DFT results

Hf3TaAl2C2 [#156]; DFT (r2SCAN); mean atomic volume 15.9 Å³ per atom
orthorhombic FeB4; DFT (r2SCAN); mean atomic volume 7.1 Å³ per atom; vs expt.: volume 7.28 Å³/atom (diffraction)
Cu3ZnV4O14 [#1]; r2SCANh; mean atomic volume 13.2 Å³ per atom
beta-Nb2C; DFT (r2SCAN); mean atomic volume 14.1 Å³ per atom
La3HfO [#221]; r2SCAN+rVV10; mean atomic volume 25.9 Å³ per atom
Na4Ca2MgGe2N6 [#12]; DFT (r2SCAN); mean atomic volume 13.4 Å³ per atom
Ga2Ti2O7 [#14]; r2SCANh; mean atomic volume 12.4 Å³ per atom
HfTa3N6 [#11]; DFT (r2SCAN); mean atomic volume 10.9 Å³ per atom
Mg3(BO3)F3 [#176]; DFT (r2SCAN); mean atomic volume 10.4 Å³ per atom; vs expt.: volume 10.41 Å³/atom (diffraction)
ScZr4N5 [#12]; DFT (r2SCAN); mean atomic volume 11.9 Å³ per atom
Ca3ZnO [#63]; DFT (r2SCAN); mean atomic volume 22.7 Å³ per atom
Sc4Co3Al16 [#123]; DFT (r2SCAN); mean atomic volume 16.2 Å³ per atom
Li3LaAs2 [#164]; r2SCAN+rVV10; mean atomic volume 19.1 Å³ per atom
hexagonal Mn3Ge; DFT (r2SCAN); mean atomic volume 13.7 Å³ per atom
chalcopyrite InGaP2; hybrid DFT (HSE06); mean atomic volume 22.9 Å³ per atom
Ba4Se3S [#139]; r2SCAN+rVV10; mean atomic volume 35.2 Å³ per atom